{"compound": "indium antimonide (InSb)", "space_group": "Immm", "experimental value": "InSb (cubic, F-43m): band gap 0.18 eV (300 K)", "method": "SCAN", "computed bandgap energy [eV]": 0.00}
{"compound": "Ga1 In5 N6", "space_group": "P31m", "method": "PBE0", "computed bandgap energy [eV]": 1.65}
{"compound": "Hf1 N3 Nb1 Zr1", "space_group": "P-3m1", "system": "biaxially strained by +3% in the (0001) plane", "method": "PET-OMat-S (machine-learned potential)", "mean atomic volume [Å3/atom]": 12.0}
{"compound": "α-strontium manganite", "space_group": "P63/mmc", "system": "under biaxial strain of -4.5% in the (0001) plane, other dimensions fixed", "method": "PBE", "remark": "not the ground state", "mean nearest-neighbor separation [Å]": 2.021, "min. O–1NN distance [Å]": 1.851, "first-shell O bond distance (max.) [Å]": 1.898}
{"compound": "yttrium oxytungstate (Y2WO6)", "space_group": "Cmce", "method": "rSCAN", "computed minimum vertical band gap [eV]": 0.883}
{"compound": "Cd1 Nd1 Pd1", "space_group": "P-62m", "method": "PBEsol", "largest on-site spin moment [μ_B]": 3.158}
{"compound": "Ge1 Pd2 Pt2 Si3", "space_group": "Pm", "method": "PBEsol", "mean atomic volume [Å3/atom]": 15.1}
{"compound": "Cd1 S3 Sn1", "space_group": "R3m", "method": "PBE+D3", "near-Fermi-level density of states (DOS, window half-width ≈ 0.2 eV) [states/eV per atom]": 0.240}
{"compound": "Ag1 Au2", "space_group": "Immm", "method": "PET-OMat-S (machine-learned potential)", "remark": "without LO-TO splitting", "highest-frequency Γ mode without LO–TO splitting [cm⁻¹]": 129}
{"compound": "O1 Te1 Zr1", "space_group": "I-4m2", "method": "RPBE", "computed bandgap energy [eV]": 0.00}
{"compound": "NaCl-type lanthanum arsenide", "system": "biaxially strained by +3% in the (001) plane", "experimental value": "unstrained LaAs (Fm-3m): volume 28.72 Å³/atom (diffraction)", "method": "vdW-DF-cx", "mean atomic volume [Å3/atom]": 30.6}
{"compound": "Ag1 Nb1 S3", "space_group": "R3", "system": "ordering with R3 symmetry, 50% of pairs unlike", "method": "PBEsol", "crystal density [g/cm^3]": 5.025, "mean nearest-neighbor separation [Å]": 2.395, "lattice parameter a [Å]": 6.230, "c-axis length [Å]": 35.04}